Simulation summary

Q: What does PET-OMAD-S (machine-learned potential) give for Sr2Cu2O5 [Pbam, No. 55] (uniaxial [100] strain of +2.4%)?
A: The mean atomic volume is 12.2 Å³ per atom.

Task: estimate the hybrid DFT (HSE06) result for CuMn2InS4 [I-42m, No. 121].
Answer: mean atomic volume 21.8 Å³ per atom

Task: estimate the SevenNet-0 (machine-learned potential) result for La2YAlO6 [R-3, No. 148].
Answer: shear modulus (VRH average) 48.76 GPa, aggregate Young's modulus Y (VRH) 130.3 GPa, C11 235.6 GPa, C12 104.5 GPa, C13 73.60 GPa and C33 218.9 GPa

Q: What does DFT (r2SCAN) give for Pb4Cd2Te5Se [C2/m] (-1% biaxial strain in the (001) plane)?
A: The E_strain is 1.290 meV/atom and the mean in-plane stress σ∥ (positive = tensile) is -0.655 GPa.

Task: estimate the PET-OMat-S (machine-learned potential) result for NiRh2Cu5 [Pmmm, No. 47] (remark: without LO-TO splitting).
Answer: maximum zone-center phonon frequency (no LO-TO splitting) 268 cm⁻¹

Q: What does rVV10 give for C6H14CuN4O12 [P-1]?
A: The net magnetization is 0.03 μB/atom.

Q: What does optB86b-vdW give for Pb2Ti3O8 [C2/m, No. 12]?
A: The calculated Eg (direct) is 1.767 eV.

Task: estimate the AM05 result for BaBiSe2F [P4/nmm, No. 129] (uniaxial [110] strain of +0.5%).
Answer: me* 0.15 m₀

Q: What does DFT (r2SCAN) give for Zn3V2O8 [C2/m]?
A: The ΔHf is -2.11 eV per atom.

Q: What does MACE-MPA-0 (machine-learned potential) give for Mo2As2P [Imm2, No. 44] (Imm2 chemical order, 10% hetero-pairs)?
A: The mean atomic volume is 16.8 Å³ per atom.

Task: estimate the DFT (r2SCAN) result for Mg3TaSe4 [Cmmm, No. 65].
Answer: electronic DOS in a window of about ±0.2 eV centered on the Fermi energy 0.452 states/eV per atom

Task: estimate the hybrid DFT (HSE06) result for Ir7Sn [Fm-3m] (remark: doubtful).
Answer: electronic DOS in a window of about ±0.2 eV centered on the Fermi energy 0.733 states/eV per atom

Q: What does SOGGA give for Ta3Nb3In2 [I4mm]?
A: The mean atomic volume is 18.2 Å³ per atom.

Task: estimate the PET-OMat-S (machine-learned potential) result for TiCuB [P-3m1, No. 164].
Answer: ΔHf -0.46 eV per atom

Task: estimate the sX-LDA result for B2NP [Pmn21, No. 31].
Answer: calculated Eg (direct) 1.094 eV and harmonic mean of the directional hole effective masses 0.357 m₀

Q: What does HSE06+D3(BJ) give for GeP [R-3m] (remark: doubtful)?
A: The calculated Eg (direct) is 1.561 eV.
When GeP (C2/m) is measured, the band gap is 0.9 eV.